Calculated properties

crystal  space group  system  method  calculated band gap [eV]  experiment
BAs  P-6m2  -  HSE06@PBE  0.93  BAs (cubic (zinc blende), F-43m): band gap = 1.82 eV (single crystal, 300 K, UV-visible absorption)
TaWCrC  P-3m1, trigonal  P-3m1-ordered, unlike-pair fraction 0%  PBE  0.00  -
Ge$_{4}$SSe$_{3}$  Pm, monoclinic  -  HSE06@PBE  1.18  GeS0.25Se0.75 (alloy, Pnma): band gap = 1.27 eV (nanostructure, diffuse reflectance)
berlinite AlPO4  P3221  -  PBE  5.61  AlPO4 (phase not stated): optical gap = 8.1 eV